Calculated properties

C15b Laves phase MgCu4Sn | revTPSS | electronic DOS in a window of about ±0.4 eV centered on the Fermi energy: 0.198 states/eV per atom
Cu2GaAlO4 [Pnnm], (001) surface, 7.3 Å film | GGA-PBEsol | surface formation energy: 1.27 J m-2
monoclinic Zn2InAl3O8 [#8] | MACE-MPA-0 (machine-learned potential) | V/N: 10.8 Å³ per atom
orthorhombic Cd5S4Se [#44] | MACE-MPA-0 (machine-learned potential) | formation enthalpy: -0.64 eV per atom
tetragonal nickel disilicide [#140], (1 0 0) slab, slab thickness = 11.0 Å | r²SCAN | electron work function: 5.04 eV; vs measured: NiSi2 (Fm-3m): work function = 5.03 eV
L12 Fe3Pt [Pm-3m] | DFT-LDA | electronic DOS in a window of about ±0.4 eV centered on the Fermi energy: 1.396 states/eV per atom | spin polarization P close to the Fermi level: -8.57 % | largest on-site spin moment: 2.340 Bohr magnetons; vs measured: ordered moment = 2.7 μB (for Fe)
trigonal BeZn2S2Se [#156], (11-20) slab, slab thickness = 3.7 Å | GGA-PBEsol | computed direct band gap: 3.224 eV
trigonal MgHgZn2O4 [#156], (11-20) slab, slab thickness = 6.7 Å | WC | computed direct band gap: 1.105 eV
rhombohedral InAlNSb [#160], V_Sb^{0} defect, 28-atom supercell, referenced to the pure elements | DFT-LDA (remark: doubtful: it includes the strain energy of another functional's geometry) | formation energy: 1.18 eV
hexagonal close-packed nickel, (0001) slab, slab thickness = 15.9 Å | DFT-LDA (remark: doubtful) | total magnetic moment per atom: 0.59 μB/atom
monoclinic Hf5N5O2 [#12], V_O^{0} defect, 36-site supercell | r²SCAN | electronic DOS in a window of about ±0.4 eV centered on the Fermi energy: 0.122 states/eV per atom
rhombohedral MgZnSe2 [#160] | RPBE (remark: doubtful: it includes the strain energy of another functional's geometry) | formation enthalpy: -0.92 eV per atom
tetragonal CoRu [#123], Cu_Ru defect, substituted fraction x = 1/16 | r²SCAN (remark: doubtful: it includes the strain energy of another functional's geometry) | ΔE_sub: 0.10 eV
Ti2GaSi, (010) slab, roughly 10 angstroms thick, using the ordered phase's crystallographic axes | GGA-PBE | cell parameter a: 3.685 Å | b: 6.725 Å | nearest-neighbor distance averaged over all atoms: 2.558 Å | geometric thickness (center to center of the outermost atoms): 9.896 Å
TaNbVN3 [P3], neutral V vacancy, 36-atom cell, from the pure elements | r²SCAN | formation energy: 4.44 eV
half-Heusler lithium zinc phosphide | r²SCAN | V/N: 15.5 Å³ per atom; vs measured: volume = 16.08 Å³/atom (diffraction)